| Formula | Space group | System | expt. | Theory | Remark | Result |
|---|---|---|---|---|---|---|
| Ag3Cu3Al2 | #166 | - | - | DFT (r2SCAN) | - | volume 14.4 Å³ per atom |
| PtGe | #216 | - | - | WC | - | electronic density of states near the Fermi level (within about 0.2 eV) 0.440 states/eV per atom; average vF 9.132 10⁵ m/s |
| Cs2BaPbI6 | P4/mmm | - | - | PBE+D3 | - | volume 55.3 Å³ per atom |
| RuNi | #166 | - | - | DFT (PBEsol) | - | volume 12.1 Å³ per atom |
| TaV2MoS6 | #146 | - | - | DFT (r2SCAN) | doubtful | electronic density of states near the Fermi level (within about 0.2 eV) 0.133 states/eV per atom; spin polarisation in the vicinity of the Fermi level 39.19 %; max. atomic spin moment ms 2.137 μ_B |
| InSbSe2Te | #160 | - | - | SevenNet-l3i5+D3(BJ) (machine-learned potential) | - | formation energy from the elements -0.33 eV/atom |
| B2TaNbO8 | #119 | -1% uniaxial strain along [110] | - | MACE-MPA-0 (machine-learned potential) | - | volume 9.1 Å³ per atom |
| Zr3CN | #161 | +3.6% biaxial strain in the (0001) plane | - | DFT (PBE) | - | cell length a 5.918 angstrom; c-axis lattice parameter 15.62 angstrom; density ρ 6.304 g/cm3; mean NN distance 2.319 angstrom; d_min(Zr–first shell) 2.311 angstrom; longest Zr–neighbour distance in the first coordination sphere 2.379 angstrom |
| ZrTaNb2N4 | #25 | -1% biaxial strain in the (001) plane | - | PET-MAD-S 1.6 (machine-learned potential) | - | volume 10.8 Å³ per atom |
| Nb5CN4 | #166 | - | - | revTPSS | - | electronic density of states near the Fermi level (within about 0.2 eV) 0.411 states/eV per atom |
| Zn8S5Se3 | #156 | +1% biaxial strain in the (0001) plane | - | DFT (PBEsol) | - | E(ε) − E(0) 1.614 meV atom⁻¹; average in-plane stress (σxx + σyy)/2 (tensile > 0) 1.424 GPa |
| Al4P3As | #166 | - | - | SevenNet-0 (machine-learned potential) | - | formation energy from the elements -0.39 eV/atom |
| LaBiSc2O6 | #164 | - | - | MACE-MPA-0 (machine-learned potential) | - | GH 53.45 GPa; VRH Young's modulus 141.2 GPa; C11 194.8 GPa; C12 109.3 GPa; C13 95.94 GPa; C33 193.1 GPa |
| ZrGeO4 | #65 | - | - | DFT (PBE) | - | lowest Γ-point phonon frequency excluding acoustic modes (imaginary reported as negative) 131.9 cm^-1 |
| Al4Sb3N | P-43m | - | - | DFT (PBEsol) | - | computed VBM–CBM gap 0.00 eV |
| HfNb5N6 | #187 | +2.4% uniaxial strain along [11-20] | - | DFT (PBEsol) | - | volume 10.7 Å³ per atom |
| BaTi2SnS6 | #123 | - | - | DFT (PBEsol) | - | electronic density of states near the Fermi level (within about 0.2 eV) 0.280 states/eV per atom |
| InGaP2 | #156 | - | InGaP2 (alloy, F-43m): electron mass = 0.092 m_e (film, optically detected cyclotron resonance) | DFT (PBE) | - | conduction-band effective mass 0.07 m_e |
| RbH8InN4 | #85 | +1.5% biaxial strain in the (001) plane | - | DFT (r2SCAN) | doubtful | mh* (harmonic average over directions) 3.158 m_e |
| LaSbO3 | #11 | - | - | hybrid DFT (HSE06) | - | computed minimum direct energy gap 3.032 eV |
| GaBP2 | #160 | +0.5% uniaxial strain along [0001] | - | HSE06@PBE | - | computed VBM–CBM gap 1.06 eV |
| Ti | Im-3m | - | - | optB86b-vdW | doubtful: the cell is unstable against strain in DFT | C11 100.1 GPa; C12 118.0 GPa; C44 38.82 GPa |
| VFeI6 | - | sheet | - | DFT (PBEsol) | doubtful | max. atomic spin moment ms 3.487 μ_B |
| Mo3Al8 | #12 | -3% uniaxial strain along [010] | - | DFT (r2SCAN) | - | volume 14.7 Å³ per atom |